Simulation summary

| formula | symmetry | theory | volume [Å³ per atom] | experiment |
|---|---|---|---|---|
| Ir3MgO6 | P21 | r²SCAN | 10.3 | - |
| ZnTlOF3 | Pmn21 | r2SCAN+rVV10 | 13.2 | - |
| RuTiZnO6 | Cmmm | r²SCAN | 10.5 | - |
| Ti2SrO5 | Pbam | r²SCAN | 12.5 | Ti2SrO5 (Cmm2): volume = 24.65 Å³/atom (diffraction) |
| La3TlO6 | R-3 | r²SCAN | 17.5 | - |
| Pb3Ru3O10 | I-4m2 | r²SCAN | 12.8 | - |
| Ga2Ni | Fm-3m | r²SCAN | 14.8 | - |
| Fe7Zr4Si | P-3m1 | r²SCAN | 14.9 | - |
| Al7Fe9Nb8 | R-3m | r²SCAN | 14.5 | - |
| C4N4S3 | Pbcn | r2SCAN+rVV10 | 15.4 | volume = 16.31 Å³/atom (293 K, diffraction) |
| Ag8Pt7Ba3 | P-62m | r²SCAN | 20.7 | - |
| barium digermanide (BaGe2) | P4332 | GGA-PBEsol | 27.1 | BaGe2 (I41/amd): volume = 27.93 Å³/atom (diffraction) |
| Na2PdC2 | P-3m1 | r²SCAN | 17.8 | - |
| Zn7NaGe8As15Se | P1 | r²SCAN | 23.0 | - |
| TiNbTe4 | C2/m | r2SCAN+D4 | 27.5 | - |
| Ba3GeO | Pnma | r2SCAN+rVV10 | 30.5 | - |